{"compound": "SrHOBr", "space_group": "C2/m", "method": "MACE-MPA-0+D3(BJ) (machine-learned potential)", "cell volume per atom [Å³/atom]": 21}
{"compound": "Hf6AlN", "space_group": "R-3", "method": "r2SCAN", "cell volume per atom [Å³/atom]": 19}
{"compound": "PdAg5", "space_group": "#65", "method": "r2SCAN+SOC", "cell volume per atom [Å³/atom]": 17}
{"compound": "Hg2Zn5Cd3S2Te8", "space_group": "#1", "method": "PET-OMat-S+D3(BJ) (machine-learned potential)", "cell volume per atom [Å³/atom]": 29}
{"compound": "MgRhZn", "space_group": "Pm", "method": "PET-MAD-S 1.6 (machine-learned potential)", "cell volume per atom [Å³/atom]": 15}
{"compound": "FrRuF6", "space_group": "#166", "method": "r2SCAN", "cell volume per atom [Å³/atom]": 19}
{"compound": "CaCu4P2", "space_group": "#136", "method": "r2SCAN", "cell volume per atom [Å³/atom]": 14}
{"compound": "Cd5STe4", "space_group": "#87", "method": "PBEsol", "cell volume per atom [Å³/atom]": 25}
{"compound": "ZrPtGe", "space_group": "#62", "method": "r2SCAN", "cell volume per atom [Å³/atom]": 17, "experiment": "volume 16.91 Å³/atom (295 K, diffraction)"}
{"compound": "CsHg2GaSe4", "space_group": "#23", "method": "HSE06", "cell volume per atom [Å³/atom]": 34}
{"compound": "Zr4Ta2C5", "space_group": "#12", "method": "LDA", "cell volume per atom [Å³/atom]": 13}
{"compound": "PtCu3Zn", "space_group": "#12", "method": "PET-MAD-S 1.6 (machine-learned potential)", "cell volume per atom [Å³/atom]": 13}
{"compound": "CaRh2Ge2", "space_group": "#129", "method": "PBEsol", "cell volume per atom [Å³/atom]": 18}
{"compound": "Ca2Mn3O8", "space_group": "#12", "method": "PET-OMat-S (machine-learned potential)", "remark": "not the ground state", "cell volume per atom [Å³/atom]": 12, "experiment": "volume 11.53 Å³/atom (diffraction)"}
{"compound": "YZrCu2Ga2", "space_group": "#187", "method": "PBEsol", "cell volume per atom [Å³/atom]": 17}
{"compound": "LuScS2Br2", "space_group": "#25", "method": "r2SCAN+D3(BJ)", "cell volume per atom [Å³/atom]": 27}
{"compound": "Ba2MoWO6", "space_group": "#225", "method": "PBEsol", "remark": "doubtful", "cell volume per atom [Å³/atom]": 13}
{"compound": "Co2PdNi4", "space_group": "#166", "method": "PBEsol", "cell volume per atom [Å³/atom]": 11}
{"compound": "CoPtIr2Ge2Si6", "space_group": "#6", "method": "r2SCAN+rVV10", "cell volume per atom [Å³/atom]": 15}
{"compound": "Sr2In3GaS8", "space_group": "#16", "method": "PET-MAD-S 1.6 (machine-learned potential)", "cell volume per atom [Å³/atom]": 26}
{"compound": "LaCoSb2", "space_group": "#129", "method": "r2SCAN", "cell volume per atom [Å³/atom]": 25}
{"compound": "Zr3Ti2Ag", "space_group": "#123", "method": "PET-OMat-S (machine-learned potential)", "cell volume per atom [Å³/atom]": 20}
{"compound": "Hf2MnIr2PtAl2", "space_group": "#115", "method": "HSE06", "cell volume per atom [Å³/atom]": 15}
{"compound": "Mg5S4Se", "space_group": "#139", "method": "HSE06", "cell volume per atom [Å³/atom]": 18}
{"compound": "nickel pyrovanadate", "space_group": "#12", "method": "PET-OMat-S (machine-learned potential)", "cell volume per atom [Å³/atom]": 12, "experiment": "Ni2V2O7 (P21/c): volume 11.33 Å³/atom (diffraction)"}
{"compound": "Ba7CaPb16", "space_group": "#6", "method": "HISS", "cell volume per atom [Å³/atom]": 38}
{"compound": "Al7InB2N4As6", "space_group": "Pm", "method": "SevenNet-0 (machine-learned potential)", "remark": "doubtful: it relaxed to a cell whose proportions differ from the given one's by over 8%", "cell volume per atom [Å³/atom]": 16}
{"compound": "LaAgOSe", "space_group": "#129", "method": "r2SCAN+D3(BJ)-ATM", "cell volume per atom [Å³/atom]": 20}
{"compound": "ZrSe2Cl2", "space_group": "C2/m", "method": "r2SCAN+D3(BJ)", "cell volume per atom [Å³/atom]": 25}
{"compound": "HfMo2S6", "space_group": "#162", "method": "rev-vdW-DF2", "cell volume per atom [Å³/atom]": 19}
{"compound": "RbNa2Bi", "space_group": "#59", "method": "PET-OMat-S (machine-learned potential)", "cell volume per atom [Å³/atom]": 40}
{"compound": "Ba3As2Bi", "space_group": "#189", "method": "HSE06", "cell volume per atom [Å³/atom]": 39}